[DFT (r2SCAN)] BN: monolayer hexagonal BN with 2 B removed, structure 9525e9: energy relative to the starting structure = -1.45 eV
[DFT (PBE)] SrCe₄Rh₅ in Cmcm, #63, (010) facet: surface energy σ = 0.3 J/m^2
[DFT (r2SCAN)] MgZrN₂ in R3̄m, #166: calculated minimum direct energy gap = 2.48 eV
[DFT (r2SCAN)] NaBe₁₂S₁₂Cl in R3, #146: magnetic moment = 0.0 μB per atom
[BEEF-vdW] BaCuBi in P6₃/mmc, #194, compare: mixture: BEEF-vdW formation energy = -0.587 eV/atom, formation energy uncertainty from the BEEF-vdW ensemble = 0.130 eV/atom, uncertainty in the energy above the competing-phase mixture = 52 meV per atom, proportion of ensemble members predicting it to be more stable than the competing-phase mixture = 40 %
[VASP (PBE, initial state)] S-bridged dimer structure H₃C-Si-S-Si-OH: O 1s core-level shift = 0.04 eV, Si 2p CLS (left atom) = 0.60 eV
[the Hubbard-I limit (on PBEsol, with multiplets scaled to measurement)] Er₂Se₂S in Immm, #71: Hubbard-I f-ion valence = 3, valence-band-to-f charge-transfer energy in the Hubbard-I approximation = 4.0 eV
[DFT (r2SCAN)] cubic Laves phase SrPd2 in Fd-3m, (311) surface: work function φ = 3.2 eV